According to TASK, ErNbO₄ (erbium niobate) in C2/c (remark: 4f levels left out) has a theoretical band gap of 4.63 eV.
In the lab, TiO2 (phase not stated) shows a band gap of 3.0 eV (bulk). At the HSE06 level, ramsdellite-type titanium dioxide shows a theoretical band gap of 4.13 eV.
According to HSE06, Ba2MgTeO6 in Fm-3m has a theoretical band gap of 3.99 eV.
According to r2SCAN+rVV10, Bi₄As₂S₃ in R3̄m has a theoretical band gap of 0.00 eV.
At the HSE06 level, TiSn(BO₃)₂ in R3̄ shows a theoretical band gap of 3.21 eV.
In the lab, Ca5Al2Sb6 (Pbam) shows an optical gap of 0.65 eV (Ca5Ga2As6 type, optical absorption). According to HSE06, Ca₅Al₂Sb₆ in Pbam has a theoretical band gap of 0.64 eV.
When Te (P3121) is measured, the band gap is 0.33 eV (298 K). At the HSE06 level, t-tellurium shows a theoretical band gap of 0.60 eV.
At the DD-r2SCANH with spin-orbit coupling level, ullmannite-type IrSbSe in P213 shows a theoretical band gap of 1.70 eV.
In the lab, HfS3 (P21/m) shows a band gap of 2.45 eV (monoclinic P2_1/m, single crystal, UV-VIS absorption). At the G0W0 with spin-orbit coupling level, HfS3 in P21/m shows a theoretical band gap of 2.34 eV.
According to HSE06, MgGa₂GeN₄ in I4̄2m has a theoretical band gap of 3.40 eV.
According to r2SCAN+rVV10, ordered ZnTe₀.₂₅S₀.₇₅ in P4̄3m has a theoretical band gap of 1.67 eV.
According to DD-RSH-CAM with spin-orbit coupling, In2Ga4O9 in P-3c1 has a theoretical band gap of 4.86 eV.
At the HSE06 level, K2HgO2 in I4/mmm shows a theoretical band gap of 3.37 eV.
At the HSE06 level, La₃₅LuMo₆O₇₂ in P1 shows a theoretical band gap of 3.71 eV.
At the HSE06+D3 level, orthorhombic BeSiN2 in Pna21 shows a theoretical band gap of 6.47 eV.
According to HSE06, Pb3O2Br2 in Pnma has a theoretical band gap of 3.29 eV.
At the HSE06+D3 level, CsGaS₂-mC16 shows a theoretical band gap of 4.51 eV.
At the HSE06 level, Sr₃Ta₂O₈ in C2/c shows a theoretical band gap of 5.67 eV.
At the HSE06 level, LuZn₃N₃ in P6₃/mmc shows a theoretical band gap of 1.70 eV.
According to HSE06, DyHCl2 in P63/mmc (remark: 4f levels left out) has a theoretical band gap of 5.38 eV.
According to HSE06, InO (indium monoxide) in I4/mmm has a theoretical band gap of 1.64 eV.
According to HSE06, Sr₆Si₂O in P2₁/c has a theoretical band gap of 0.58 eV.
According to HSE06, ordered Ba₀.₂₅Sr₀.₇₅ZrO₃ in I4mm has a theoretical band gap of 4.80 eV.
According to r²SCAN, Pd₂₃AuSb₁₂Te₁₂ in R3 has a theoretical band gap of 0.00 eV.